First-principles data

| Compound | Space group | System | experimental value | Functional | Remark | Result |
|---|---|---|---|---|---|---|
| Ti2Co3IrBe2 | Pn-3m | - | - | r2SCAN | - | enthalpy of formation -0.46 eV per atom |
| Mn3OsO6 | R3 | - | - | r2SCAN+rVV10 | - | highest magnetic moment on any atom 3.80 μB; magnetisation μ_0M 1.21 T; absolute value of the spin polarization at E_F 100 %; ferromagnetic stabilization energy relative to the lowest competing magnetic order 35 meV per magnetic atom |
| K2AuAlAs2 | Pmma | - | - | r2SCAN | - | calculated E_g 0.00 eV |
| InBr | Pm-3m | - | InBr (Cmcm): band gap 2.13 eV (an indirect exciton gap, at 2 K, by wavelength-modulated absorption, on a single crystal) | r2SCAN+rVV10 | - | calculated E_g 1.15 eV |
| Co2RhPt | P4/mmm | - | - | PBE | - | self-consistent PBE anisotropy field 19.8 T; magnetic hardness parameter from self-consistent PBE calculations 3.06; self-consistent PBE upper bound on the magnetic energy product 222 kJ/m³; magnetization μ_0M (PBE) 1.06 T |
| Ba2ZnS3 | Cmc21 | - | Ba2ZnS3 (Pnma): band gap 3.18 eV (powder, optical absorption spectrum) | HSE06 | - | calculated E_g 2.86 eV |
| Cr2TaO6 | P21 | transition: Curie | - | r2SCAN+U linear response | - | mean-field T_C from linear-response exchange parameters 613 K; Weiss temperature from linear-response exchange parameters 600 K; linear-response magnon bandwidth W 214 meV |
| ThSnOS2 | P4/nmm | - | - | r2SCAN+rVV10 | - | exfoliation energy per unit area 30.3 meV Å⁻² |
| layered perovskite K2MnF4 | - | - | - | r2SCAN | - | volume per atom 16.4 A^3/atom |
| PbTaO4 | C2/c | - | - | r2SCAN+rVV10 | - | volume per atom 13.3 A^3/atom |
| Bi2InO4Cl | P4/mmm | - | - | HSE06 | - | calculated E_g (direct) 3.01 eV |
| Sr2Ca5N10 | C2/m | nonmagnetic calculation | - | r2SCAN | - | volume per atom 16.2 A^3/atom |
| monoclinic CrCl3 | - | - | CrCl3 (P3212): volume 22.60 Å³/atom (diffraction) | r2SCAN+rVV10 | - | volume per atom 22.2 A^3/atom |
| Mn5Ge2Si | Cmcm | - | - | r2SCAN | - | magnetic moment per atom 1.84 Bohr magnetons per atom |
| La2MnH6 | Fm-3m | - | - | r2SCAN | - | highest magnetic moment on any atom 0.26 μB; magnetisation μ_0M 0.07 T; absolute value of the spin polarization at E_F 52 %; ferromagnetic stabilization energy relative to the lowest competing magnetic order 21 meV per magnetic atom |
| LiMn3CrTe5 | C2/m | - | - | r2SCAN | - | volume per atom 24.1 A^3/atom |
| KAsF4 | P21 | - | - | r2SCAN | - | magnetic moment per atom 0.00 Bohr magnetons per atom |
| Hf2Zr4BeGa3 | Amm2 | - | - | r2SCAN | - | magnetic moment per atom 0.32 Bohr magnetons per atom |
| ZrTaIr6B2 | Fm-3m | - | - | r2SCAN | - | enthalpy of formation -0.37 eV per atom |
| Ti6HCl12 | R-3 | - | - | r2SCAN+rVV10 | the magnetic order is undecided | magnetic moment per atom 0.05 Bohr magnetons per atom |
| RbKSrWO5 | Ama2 | - | - | r2SCAN | - | enthalpy of formation -2.44 eV per atom |
| Pb2Ru2O7 | P2/c | - | - | r2SCAN | - | mass per unit volume 6.53 g/cm^3; energy relative to the most stable decomposition products 114 meV atom⁻¹; atomisation energy per atom 4.56 eV per atom |
| Cs2TiSiS5 | P-1 | - | - | HSE06 | - | calculated E_g (direct) 2.25 eV |
| FeOCl | Pca21 | - | FeOCl (Pmmn): density 3.606 g/cm³ (single crystal, X-ray density) | r2SCAN+rVV10 | - | mass per unit volume 2.99 g/cm^3; energy relative to the most stable decomposition products 79 meV atom⁻¹; atomisation energy per atom 4.42 eV per atom |
| GaAsTe | Pmc21 | - | - | rev-vdW-DF2 | - | exfoliation energy per unit area 14.2 meV Å⁻² |
| Ni2MnOsO6 | R3 | - | - | r2SCAN+U | - | magnetic moment per atom 0.50 Bohr magnetons per atom |
| RbBiS2 | R-3m | - | - | HSE06 | - | calculated E_g (direct) 2.45 eV |
| RhMoF6 | R-3 | - | - | r2SCAN+U | - | mass per unit volume 5.09 g/cm^3; energy relative to the most stable decomposition products 8 meV atom⁻¹ |
| Be3B14 | R3m | - | - | r2SCAN | - | magnetic moment per atom 0.00 Bohr magnetons per atom |
| Cr3O5 | C2/c | - | - | HSE06 | - | E_g^HSE06 0.15 eV |
| La2CuZrO6 | P21/c | - | - | r2SCAN | - | magnetic moment per atom 0.00 Bohr magnetons per atom |
| Ba2MgTeO6 | Fm-3m | - | - | DD-r2SCANH with spin-orbit coupling | - | calculated E_g 5.49 eV |